alpha-manganese(II) sulfate / r2SCAN+D4 / a-axis lattice constant: 5.284 Å / unit-cell parameter b: 8.012 Å / unit-cell edge length c: 6.731 Å [lab value: a = 5.267, b = 8.046, c = 6.848 Å (diffraction, on the paper's own axes)]
rock-salt dysprosium arsenide / HSE06 / a-axis lattice constant: 5.802 Å [lab value: a = 5.794 Å (NaCl type)]